DFT results

cubic C1 Lu1 Ru3 [Pm-3m, #221]
functional: r2SCAN meta-GGA
volume: 13.8 Å³/atom

LiAuF6 [P-31c]
functional: r2SCAN meta-GGA
energy of formation: -1.63 eV/atom

trigonal N2 Si6 V9 [P312, #149], NSP calculation
functional: r2SCAN meta-GGA
density: 5.27 g/cm³
cohesive energy: 5.40 eV/atom
states at Fermi level: 0.63 per eV per atom

GeAs4Te7 [P-1]
functional: rev-vdW-DF2
volume: 29.1 Å³/atom

cubic F1 Tl1 [Fm-3m, #225]
functional: HSE06 hybrid DFT
computed band gap: 2.86 eV

triclinic Fe2 Na1 O4 [P-1, #2]
functional: r²SCAN+U
energy of formation: -1.58 eV/atom

tetragonal Co1 K1 O2 [I-42d, #122]
functional: HSE06 hybrid DFT
band gap by HSE06: 2.78 eV

Cs2TlBiCl6 [P21/c]
functional: r²SCAN+rVV10
energy of formation: -1.72 eV/atom

YMoIBr5 [F222]
functional: r2SCAN meta-GGA
remark: the magnetic order is undecided
net moment: 0.38 μB/atom

hexagonal Ba1 Hg1 O2 [P6_3/mmc, #194], start: r²SCAN
functional: G0W0@r²SCAN
least direct gap by G0W0 from r2SCAN: 4.85 eV
excess of the least direct gap over the band gap by G0W0 from r2SCAN: 0.35 eV

fluorite-type ScH2 [Fm-3m]
functional: DFT (PBEsol)
energy of formation: -0.77 eV/atom
experiment: formation enthalpy = -48 kcal/mol, or -0.694 eV/atom (from dissociation pressures)

tetragonal Be1 H1 Ir1 La1 [P4/nmm, #129]
functional: r2SCAN meta-GGA
bulk modulus: 76 GPa

monoclinic Li1 S3 Ta1 [C2/m, #12]
functional: r2SCAN meta-GGA
net moment: 0.00 μB/atom

Rb5S2Cl [P21/c]
functional: r²SCAN+rVV10
volume: 35.4 Å³/atom

monoclinic Al1 Li1 O3 V1 [C2/m, #12]
functional: r2SCAN meta-GGA
computed band gap: 2.71 eV

monoclinic K3 N3 Os1 [C2/m, #12]
functional: r²SCAN+rVV10
density: 4.41 g/cm³
energy above competing phases: 123 meV/atom
cohesive energy: 3.86 eV/atom

hexagonal Ag1 Na1 Rb2 Se2 [P-6m2, #187]
functional: HSE06 hybrid DFT
computed band gap: 1.55 eV

HoTm3O6 [R3]
functional: DFT (PBE)
remark: 4f moments left out
net moment: 0.00 μB/atom

KZnF3 fluoroperovskite
functional: DFT (PBE)
density: 3.81 g/cm³
energy above competing phases: -20 meV/atom
cohesive energy: 3.63 eV/atom
experiment: density = 4.02 g/cm³ (perovskite)

NiFeN [P4/mmm]
functional: r2SCAN meta-GGA
density: 7.31 g/cm³
energy above competing phases: 97 meV/atom
cohesive energy: 4.73 eV/atom
states at Fermi level: 0.58 per eV per atom

triclinic H5 K2 N1 [P-1, #2]
functional: DFT (PBE)
density: 1.26 g/cm³
cohesive energy: 2.55 eV/atom

monoclinic Cu3 Li3 O8 V2 [Pm, #6]
functional: r2SCAN meta-GGA
energy above competing phases: 27 meV/atom

CsAgCrTe2 [Cccm]
functional: r2SCAN meta-GGA
net moment: 0.00 μB/atom

hexagonal B2 Lu1 Ru3 [P6/mmm, #191]
functional: r2SCAN meta-GGA
net moment: 0.00 μB/atom

hexagonal B2 Fe3 Nb1 [P6/mmm, #191]
functional: DFT (PBE)
volume: 10.1 Å³/atom

tetragonal Bi2 Mn1 Ti4 [I4/mcm, #140]
functional: r²SCAN+rVV10
computed band gap: 0.00 eV
experiment: band gap = 0 eV (a metal, no gap)

Cu2ZrCl6 [R-3]
functional: HSE06+D3
energy of formation: -1.39 eV/atom

tetragonal Ac2 Li1 O6 Ta1 [I4/m, #87]
functional: r2SCAN meta-GGA
volume: 13.2 Å³/atom

monoclinic Hg1 Ho3 [P2_1/m, #11]
functional: r2SCAN meta-GGA
remark: 4f moments left out
net moment: 0.00 μB/atom

monoclinic F5 Mn1 Na2 [C2/c, #15]
functional: r²SCAN+U
largest atomic moment: 3.29 μB
magnetisation: 0.00 T
lead of parallel spins over the best other order: -13 meV per magnetic atom

tetragonal Ag7 Gd3 In2 [I4/mmm, #139]
functional: r2SCAN meta-GGA
volume: 21.2 Å³/atom

hexagonal B3 La1 O6 [P6_3, #173]
functional: r2SCAN meta-GGA
volume: 9.1 Å³/atom
experiment: B3 La1 O6 (C2/c): volume = 10.60 Å³/atom (diffraction)